At the GAM level, In2Al2SbAs3 (space group P3m1) shows a B0 of 45 GPa. According to SevenNet-l3i5 (machine-learned potential), MnFe3Co (space group I4mm) (remark: doubtful: it relaxed to a cell whose proportions differ from the given one's by over 8%) has a B0 of 233 GPa. At the PET-OMat-S+D3(BJ) (machine-learned potential) level, In4Ge4Te3S (space group Pm, No. 6) shows a B0 of 30 GPa. At the DFT-PBEsol level, SC16 aluminium arsenide (on the lattice of GaAs) shows a B0 of 74 GPa. When unstrained AlAs (zincblende, F-43m) is measured, the bulk modulus is 77 GPa. At the SevenNet-0 (machine-learned potential) level, Mn6Te5S (space group R32, No. 155) (remark: not the ground state) shows a B0 of 42 GPa. At the MACE-MPA-0 (machine-learned potential) level, Na3P (trisodium phosphide) (space group Pm-3m, No. 221) shows a B0 of 14 GPa. Experimentally, Na3P (hexagonal Na3As-type, P63/mmc) has a bulk modulus of 26.5 GPa (powder, 300 K, XRD pressure-volume data). At the PET-OMat-S (machine-learned potential) level, RhPd5 (space group Cmmm, No. 65) shows a B0 of 163 GPa. At the PET-OMat-S (machine-learned potential) level, ScTi4Tl5 (space group P4/mmm, No. 123) shows a B0 of 79 GPa. At the SevenNet-l3i5 (machine-learned potential) level, Hf5C4O (space group R-3m, No. 166) shows a B0 of 214 GPa. At the DFT-PBEsol level, Ti2WB2 (space group P4/mbm, No. 127) shows a B0 of 245 GPa. At the DFT-HSE06 level, Ta2CrMn (space group Fm-3m, No. 225) shows a B0 of 244 GPa. According to SevenNet-l3i5 (machine-learned potential), Nb2FeCo2 (space group Immm, No. 71) has a B0 of 189 GPa.